1. BiScZr (space group I4/mmm, no. 139): r2SCAN+rVV10 bulk modulus 82 GPa
2. In17Mo2O36RuW (space group P1, no. 1): r²SCAN largest atomic moment 2.12 μB, magnetisation 0.08 T
3. HfTiRu2 (space group Fm-3m), (110) surface: learned potential, on a structure that it relaxed and DFT didn't adsorption energy of CO by a learned potential, on a structure that it relaxed and DFT didn't -2.00 eV
4. TmMg2SbN4 (space group P2/c): HSE06 (remark: 4f levels left out) theoretical least direct gap 3.27 eV, theoretical band gap with spin-orbit coupling 3.26 eV
5. Mg3N4W (space group Pnma, no. 62): r2SCAN+rVV10 volume 13.0 Å³/atom
6. BiLaOS2 (space group Pmn2_1, no. 31): HSE06 theoretical least direct gap 1.31 eV; vs experiment: BiLaOS2 (layered BiS2-type, P4/nmm): band gap 1.1 eV (ceramic, 300 K, ultraviolet photoemission)
7. O2Si2Sr (space group P-3m1, no. 164): r²SCAN density 3.42 g/cm³, energy above competing phases 196 meV/atom, cohesive energy 5.47 eV/atom, states at Fermi level 0.03 per eV per atom
8. YMoO3 (space group Pnma): r2SCAN+U+rVV10 bulk modulus 190 GPa
9. AgAlO4Zn2 (space group Pmn2_1, no. 31): the study of doping limits (r2SCAN, against HSE06's band edges) p-type doping limit above the valence-band top 1.10 eV, n-type doping limit below the conduction-band bottom 0.24 eV, lower doping limit 0.24 eV
10. Sn4SF6 (space group R3): r²SCAN electronic permittivity by r2SCAN 4.73
11. AlHf2NZr(0 2 3) (space group Cmcm, no. 63): r²SCAN surface energy 2.14 J/m2
12. FeInPt2 (space group P4/mmm, no. 123): r²SCAN volume 15.9 Å³/atom
13. GaN (space group P4_2/mnm, no. 136): HSE06 energy of formation -0.51 eV/atom; vs experiment: GaN (P63mc): formation enthalpy -100 kJ/mol
14. Ga3Na3Se8Si (space group P4/nbm, no. 125): r2SCAN+rVV10 energy of formation -0.91 eV/atom
15. Co3Fe2Pd6Sn (space group P4/mmm, no. 123): r²SCAN energy of formation -0.23 eV/atom
16. IPS2Zn4(1 0 0) (space group I-4, no. 82): r²SCAN surface energy 0.75 J/m2
17. Hf2Li2Mg27O40Zn8 (space group P1, no. 1): r²SCAN density 4.81 g/cm³, energy above competing phases 94 meV/atom, cohesive energy 5.01 eV/atom
18. Au2Ba2Ir (space group Cmcm, no. 63): r²SCAN shear modulus 14 GPa, Young's modulus 39 GPa
19. CaNiN (space group P42/mmc), (001) surface, no spin: r²SCAN surface energy 1.45 J/m2
20. AlC3Ti2W2 (space group R-3m, no. 166): r²SCAN volume 11.6 Å³/atom
21. Ba8Cu3(HAsO4)(AsO4)6(SO4) (space group P1): r2SCAN+U volume 17.2 Å³/atom
22. NiSbAsO4 (space group Pmc21), interstitial O: r2SCAN+U binding energy of one added O atom 1.16 eV, volume that one added O atom takes up 4.1 Å³, change of the cell's net moment with one O atom added 0.00 μB, size of the change of volume on adding one O atom 4.1 Å³
23. CTa (space group P6_3/mmc, no. 194): r²SCAN energy of formation -0.63 eV/atom; vs experiment: CTa (rock-salt, Fm-3m): formation enthalpy -144.8 kJ/mol, or -0.7504 eV/atom (298 K)
24. Ta4Nb2PdTe (space group Cmcm): PBEsol shear modulus 30 GPa, Young's modulus 83 GPa